Computed values

Compound, Space group, System, Method, Remark, Result, experiment
β-cristobalite SiO2, I-42d, -, rigid-ion Morse (force field), doubtful, average volume per atom 17.0 Å³/atom, SiO2 (P3221): volume = 12.55 Å³/atom (diffraction)
CHfMo, R3m, -, LDA, -, theoretical band-gap energy 0.00 eV, -
BrKO3, R3m, -, PBE+D3(BJ), doubtful: it includes the strain energy of another functional's geometry, E_f -0.73 eV atom⁻¹, formation enthalpy = -360.2 kJ/mol (298 K)
PbGe, F-43m, -, PBEsol, -, density of states within about 0.2 eV of the Fermi energy 0.170 states/eV per atom; Fermi-surface average of vF 8.319 10⁵ m/s; VRH shear modulus G 17.74 GPa; E_Hill 46.62 GPa; single-crystal elastic constant C11 58.91 GPa; single-crystal elastic constant C12 33.20 GPa, -
strontium, Im-3m, -, PBEsol, -, average volume per atom 51.2 Å³/atom, Sr (Fm-3m): volume = 56.32 Å³/atom (diffraction)
zirconium nitride chloride, R-3m, at 6 GPa, PET-OMat-S+D3(BJ) (machine-learned potential), -, average volume per atom 15.7 Å³/atom, ZrNCl (R-3m) at ambient pressure: volume = 17.29 Å³/atom (diffraction)
O3-NaO2Sc, -, +2% biaxial strain in the (0001) plane, PBE, doubtful, mh* (harmonic average over directions) 0.998 m₀, -
AgAu, P3m1, -, PW91, -, theoretical band-gap energy 0.00 eV, -
Cs2NiF6, Fm-3m, -, TPSS, -, theoretical band-gap energy 1.93 eV, -
potassium tetrafluoroaurate, I4/mcm, on the lattice of KBrF4, LDA, -, theoretical band-gap energy 2.18 eV, -
rock salt sodium chloride, Fm-3m, -, PBE+D3(BJ), -, theoretical band-gap energy 5.21 eV, "band gap = 8.5 eV (NaCl structure, approximate value)"
Au2InSn, P-6m2, on the lattice of Au2AgSn, PBEsol, doubtful, Fermi-surface average of vF 10.90 10⁵ m/s; c-axis unscreened plasma energy 6.179 eV, -
zinc blende ZnSe, F-43m, -, PBEsol, -, average volume per atom 22.3 Å³/atom, volume = 22.55 Å³/atom (diffraction)
zinc blende gallium arsenide, F-43m, "-4.5% biaxial strain in the (111) plane, other dimensions held", bond-order (force field), -, E_strain 57.01 meV per atom; half-trace of the in-plane stress tensor (compression negative) -9.748 GPa, -
A15 GeMo3, Pm-3n, -, PBEsol, -, density of states within about 0.4 eV of the Fermi energy 0.505 states/eV per atom; VRH shear modulus G 128.0 GPa; E_Hill 329.4 GPa; single-crystal elastic constant C11 470.0 GPa; single-crystal elastic constant C12 152.0 GPa; single-crystal elastic constant C44 110.6 GPa, -
hcp cadmium, -, -, r2SCAN, -, average volume per atom 22.0 Å³/atom, volume = 21.59 Å³/atom (diffraction)
B4 zinc oxide, -, -0.75% biaxial strain in the (0001) plane, PBEsol, -, bulk modulus B0 152 GPa, "unstrained ZnO (hexagonal, P63mc): bulk modulus = 143 GPa (293 K, polycrystal average from single-crystal data)"
Mg3S2, R32, -, PBEsol, -, lowest zone-centre optic mode frequency (negative when imaginary) 41.21 1/cm, -
BCa3N3, P4/mmm, -1.2% biaxial strain in the (001) plane, MS2, -, E_strain 2.929 meV per atom; half-trace of the in-plane stress tensor (compression negative) -2.433 GPa, -
rhombohedral sodium azide, -, +1.6% biaxial strain in the (0001) plane, LDA, -, average volume per atom 13.7 Å³/atom, -
α-germanium telluride, R3m, +1% biaxial strain in the (0001) plane, GLLB-SC, -, average electron effective mass 0.28 m₀, -
rhombohedral LAO, R-3c, at 1.5 GPa, PBEsol, -, theoretical minimum direct band gap 3.960 eV, "LaAlO3 (R-3c) at ambient pressure: band gap = 5.6 eV (single crystal, optical measurement)"
B2 AlIr, -, -, r2SCAN, -, Fermi-surface average of vF 4.197 10⁵ m/s, -
Ag2CuRu, P3m1, -, revPBE, doubtful: it includes the strain energy of another functional's geometry, E_f 0.35 eV atom⁻¹, -